First-principles data

C substituting for N (site 3 of 5) in B6N5P (Cm) (1 in 15) was studied in DFT-PBE (remark: doubtful), where its ΔE_sub equals 1.07 eV. Within DFT-PBE, the point defect Li_Na in NaV2O4 (P2/m, #10) (1/4 substitution) is found to have a total spin magnetic moment of the cell of 12 μ_B and a largest local magnetic moment (spin contribution) of 1.142 μ_B. Sr2ZrTiO6 (Fm-3m, #225) was studied in PBEsol+U, where its ω_max(Γ) of the simulation cell equals 844.8 cm-1. Within DFT-r2SCAN, the neutral point defect V_La in LaSi2TaO8 (I-4m2, #119) (48-atom supercell) is found to have an average outward breathing displacement of the defect's nearest neighbours of -0.034 Å and a maximum host-atom displacement of 0.167 Å. TiGeO4 (Cmmm) was studied in PBE+U, where its average ε∞ equals 5.671 and its polarization-averaged long-wavelength refractive index equals 2.381. Within DFT-PBE, a 2D sheet of BC31 is found to have an electron work function of 4.94 eV. Within HSE06@PBE, aluminum nitride is found to have a theoretical bandgap energy of 5.39 eV. Measurements on it find a band gap of 6.0 eV (direct). The neutral point defect C_i in Hf2TiWSi8 (C222, #21) (24-atom supercell) was studied in DFT (LDA), where its DOS near EF (about ±0.4 eV) equals 0.320 states/eV per atom. a LaCoSi(100) slab (P4/nmm, #129) (slab thickness = 10.1 Å) was studied in DFT-PBE, where its electron work function equals 2.95 eV. In experiments on LaCoSi (P4/nmm), the work function is 2.7 eV. Within DFT-PBEsol, an AlBN2(010) slab (Pmc2_1, #26) (slab thickness = 15.1 Å) (remark: doubtful: it includes the strain energy of another functional's geometry) is found to have a surface energy per unit area of 2.92 J m⁻². MgCd2Zn3O6 (P3m1, #156) was studied in DFT-PBE, where its unit-cell edge length a equals 3.384 Å and its c equals 16.72 Å. The neutral point defect V_O (site 3 of 6) in Hf3ZrO8 (Pmm2, #25) (24-atom supercell, referenced to the pure elements) was studied in DFT-r2SCAN, where its E_f equals 6.41 eV. Within DFT-PBEsol, Ag8SO3 (F-43m, #216) is found to have a volume of 19.2 Å3/atom. Within PBE+D3(BJ), the point defect Bi_Se (site 2 of 7) in W4Se7Te (P3m1, #156) (1/21 substitution) is found to have a unit-cell edge length a of 3.304 Å, a c of 26.17 Å, a mean dopant-site bond length (CN = 3) of 2.875 Å and a lattice volume change on a per-atom basis of 1.148 %. Fe4Ni (I4/m, #87) was studied in DFT-PBEsol, where its DOS near EF (about ±0.2 eV) equals 1.033 states/eV per atom, its spin polarisation of the electronic states near the Fermi level equals -36.02 % and its largest local magnetic moment (spin contribution) equals 2.478 μ_B. LuInO3 (R-3, #148) was studied in DFT-PBEsol, where its volume equals 13.2 Å3/atom. Within DFT-PBE, a diaspore-type ScHO2(010) slab (slab thickness = 4.9 Å) is found to have an EA of 1.96 eV. tetragonal WSi2 (I4/mmm) (under -0.5% of biaxial strain in the (001) plane) was studied in DFT-PBEsol, where its DOS near EF (about ±0.4 eV) equals 0.134 states/eV per atom. Within PET-OMat-S (machine-learned potential), Ag2NiSn (Pmn21) is found to have a bulk modulus B0 of 98 GPa. Within LDA+U, a wurtzite zinc telluride(10-10) slab (P6_3mc, #186) (slab thickness = 11.3 Å) (remark: doubtful: it includes the strain energy of another functional's geometry) is found to have a surface energy per unit area of 0.38 J m⁻². In experiments on ZnTe (F-43m), the surface energy is 0.56 J/m² ((110) face, fracture energy, fracture experiments). a PbSnS2(010) slab (Amm2, #38) (slab thickness = 8.2 Å) was studied in HSE06@PBE (remark: doubtful), where its theoretical minimum direct band gap equals 1.834 eV. Within PET-OMat-S (machine-learned potential), an yttrium orthoaluminate(11-20) slab (R-3c, #167) (slab thickness = 10.5 Å) is found to have a surface energy per unit area of 1.21 J m⁻². Within DFT-PBE, a slab cut parallel to the (110) plane of lithium aluminide (~11 Å thick, outermost Li replaced by Cd) is found to have an electron work function of 3.77 eV. Within DFT-r2SCAN, Cs2TiPCl (P-6m2, #187) is found to have a magnetic moment of 0.38 μ_B/atom.